First-principles data

formula & space group & measured & method & result \\
\hline
GdMgCo4 & F-43m & - & r2SCAN & density 7.97 g/cm^3; energy relative to competing phases 18 meV atom⁻¹; cohesive energy 4.16 eV/atom; density of states at the Fermi level 1.10 per eV per atom \\
AgHgF8 & P-1 & - & PBE & V/N 17.9 Å^3/atom \\
CuZnP2O7 & C2 & - & r²SCAN linear response, Monte Carlo & T_N (linear response) 12 K \\
triclinic As3OsPSi4 & P1, triclinic & - & r2SCAN & cohesive energy 4.55 eV/atom \\
KMn2VS4 & P2 & - & r²SCAN+rVV10 & density 2.65 g/cm^3; energy relative to competing phases 139 meV atom⁻¹; cohesive energy 4.26 eV/atom \\
orthorhombic Mn-Ru compound MnRu & Pnma, orthorhombic & - & r2SCAN & ΔHf -0.07 eV/atom \\
BaYCuS3 & Cmcm & - & r²SCAN+rVV10 & V/N 22.8 Å^3/atom \\
rhombohedral AsGeTe & R-3m, rhombohedral & - & r²SCANh & ΔHf -0.01 eV/atom \\
tetragonal Li2InAlS4 (lithium indium aluminum sulfide) & I-4, tetragonal & - & r²SCAN+rVV10 & V/N 21.0 Å^3/atom \\
fluorite-type GdH2 & - & volume = 12.43 Å³/atom (diffraction) & PBE & V/N 12.4 Å^3/atom \\
KIOF4 & P1 & - & r2SCAN & ΔHf -1.85 eV/atom \\
rhombohedral AlCrCl6 (aluminum chromium chloride) & R3, rhombohedral & - & r²SCAN+U+rVV10 & ΔHf -1.60 eV/atom \\